Calculated properties

Ga3Al5N4P4 (Pm), substitutional Hg impurity at the Ga site (next to 3 N and 1 P), 1-in-6 replacement
functional: HSE06
remark: doubtful
theoretical largest energy gap near the Fermi level: 0.620 eV

lanthanum oxyorthosilicate (P21/c), substitutional Hf impurity at the La site (7-fold site), 1-in-8 replacement
functional: HSE06
theoretical largest energy gap near the Fermi level: 4.873 eV
theoretical occupied-unoccupied gap: 1.198 eV
net μ_spin per cell: 1 Bohr magnetons
experiment: La2SiO5 (P21/c): optical gap 4.94 eV (undoped, indirect-allowed Tauc plot, diffuse reflectance)

kesterite CZTSe (I-4)
functional: B3LYP
theoretical largest energy gap near the Fermi level: 1.189 eV
theoretical occupied-unoccupied gap: 1.189 eV
experiment: band gap 1.04 eV

Y2InAlN4 (Pm)
functional: vdW-DF3-opt1
theoretical largest energy gap near the Fermi level: 0.964 eV
theoretical occupied-unoccupied gap: 0.964 eV

ordered Sn0.75Ge0.25O2 (Pmmm), neutral O monovacancy (site 1 of 4), 24-atom supercell
functional: SCAN
theoretical largest energy gap near the Fermi level: 0.964 eV
theoretical occupied-unoccupied gap: 0.964 eV

Cs2Sn2O3 (R-3m), neutral O monovacancy, 28-atom supercell
functional: rMS-RPBEl
theoretical largest energy gap near the Fermi level: 0.577 eV
theoretical occupied-unoccupied gap: 0.577 eV

titanium dioxide-II, substitutional Te impurity at the Ti site, 1-in-8 replacement
functional: PBEsol
theoretical largest energy gap near the Fermi level: 1.320 eV
theoretical occupied-unoccupied gap: 1.320 eV
experiment: TiO2 (Pbcn): optical gap 3.18 eV (nanostructure, roughly, taken as an indirect gap, at an unstated temperature, by EELS and diffuse reflectance, on a nanocrystalline powder)

hexalithium uranate (R-3m), substitutional Na impurity at the Li site, x_Na = 16.7%
functional: PBEsol0
theoretical largest energy gap near the Fermi level: 4.979 eV
theoretical occupied-unoccupied gap: 4.979 eV

tantalum tetrachloride (C2/m), substitutional Nb impurity at the Ta site, 1-in-12 replacement
functional: HSE06+D3(BJ)
theoretical largest energy gap near the Fermi level: 2.008 eV
theoretical occupied-unoccupied gap: 2.008 eV

CaInAlF6 (P312), substitutional La impurity at the Ca site, 1-in-6 replacement
functional: HSEsol
theoretical largest energy gap near the Fermi level: 4.049 eV
theoretical occupied-unoccupied gap: 0.845 eV
net μ_spin per cell: 1 Bohr magnetons
largest local spin magnetic moment μ_spin: 0.088 Bohr magnetons

Ga8N7P (Cm), neutral N monovacancy (site 5 of 5), 32-atom supercell
functional: HSE06
theoretical largest energy gap near the Fermi level: 1.357 eV
theoretical occupied-unoccupied gap: 0.000 eV

KRhSe2 (R-3m), substitutional Ba impurity at the K site, x_Ba = 14.3%
functional: HSE06
theoretical largest energy gap near the Fermi level: 1.715 eV
theoretical occupied-unoccupied gap: 0.000 eV

chalcopyrite copper aluminum ditelluride, substitutional Ni impurity at the Cu site, 1-in-8 replacement
functional: PBEsol
remark: doubtful: the moment doesn't fit the electron count, so bands are partly filled on this k-mesh
theoretical largest energy gap near the Fermi level: 0.895 eV
theoretical occupied-unoccupied gap: 0.000 eV
experiment: undoped CuAlTe2 (I-42d): band gap 2.06 eV

ordered Ga0.75Al0.25As (P3m1)
functional: r2SCAN
theoretical largest energy gap near the Fermi level: 1.075 eV
theoretical occupied-unoccupied gap: 1.075 eV
experiment: Ga0.75Al0.25As (alloy, F-43m): band gap 1.81 eV (film, 300 K, direct, reflectivity)

ordered In0.75Ga0.25As (Pmm2)
functional: HSE06
theoretical largest energy gap near the Fermi level: 0.466 eV
theoretical occupied-unoccupied gap: 0.466 eV
experiment: In0.75Ga0.25As (alloy, F-43m): band gap 0.57 eV (13 K, photoluminescence)

TiVO3 (R-3)
functional: N12
theoretical largest energy gap near the Fermi level: 0.285 eV
theoretical occupied-unoccupied gap: 0.285 eV

kesterite copper zinc germanium sulfide, substitutional Ag impurity at the Zn site, 1-in-4 replacement
functional: HSE06
theoretical largest energy gap near the Fermi level: 1.758 eV
theoretical occupied-unoccupied gap: 0.000 eV
experiment: undoped Cu2ZnGeS4 (I-4): band gap 2.07 eV (300 K, optical transmission)

In4Ga3Sb7 (Imm2), substitutional Ti impurity at the In site (site 1 of 4), 1-in-8 replacement
functional: HSE06
theoretical largest energy gap near the Fermi level: 0.465 eV
theoretical occupied-unoccupied gap: 0.465 eV
net μ_spin per cell: 1 Bohr magnetons
largest local spin magnetic moment μ_spin: 1.003 Bohr magnetons

Rb2NaCuF6 (Fm-3m), substitutional Au impurity at the Cu site, 1-in-4 replacement
functional: r2SCAN
theoretical largest energy gap near the Fermi level: 3.653 eV
theoretical occupied-unoccupied gap: 0.465 eV

2H-tungsten diselenide, substitutional Hf impurity at the W site, 1-in-8 replacement
functional: HSE06
theoretical largest energy gap near the Fermi level: 0.931 eV
theoretical occupied-unoccupied gap: 0.037 eV
experiment: undoped WSe2 (layer-type, P63/mmc): band gap 1.2 eV

CaTiGe2O7 (C2), substitutional N impurity at the O site (site 2 of 4), 1-in-21 replacement
functional: DD-r²SCANH
theoretical largest energy gap near the Fermi level: 4.655 eV
theoretical occupied-unoccupied gap: 4.655 eV
net μ_spin per cell: 1 Bohr magnetons
largest local spin magnetic moment μ_spin: 0.688 Bohr magnetons

ordered ZnS0.5Se0.5 (Cm), neutral S monovacancy (site 2 of 3), 36-atom supercell
functional: HSE06
theoretical largest energy gap near the Fermi level: 2.359 eV
theoretical occupied-unoccupied gap: 2.359 eV

orthorhombic Ba2SiO4 (Pnma)
functional: DD-r²SCANH
theoretical largest energy gap near the Fermi level: 7.957 eV
theoretical occupied-unoccupied gap: 7.957 eV

Na5InS4 (P21/m), neutral S monovacancy (site 2 of 3), 40-atom supercell
functional: HSE06
theoretical largest energy gap near the Fermi level: 2.335 eV
theoretical occupied-unoccupied gap: 2.335 eV